{"compound": "FeB-type NiY", "method": "PBEsol", "density of states within about 0.2 eV of the Fermi level [states/eV per atom]": 0.755, "melting point [K]": 1348, "experiment": "melting point 1343 K (polycrystal, time-temperature thermal analysis)"}
{"compound": "CuNi", "space_group": "P-6m2", "method": "PBEsol", "remark": "doubtful", "mean Fermi velocity [10⁵ m/s]": 3.914}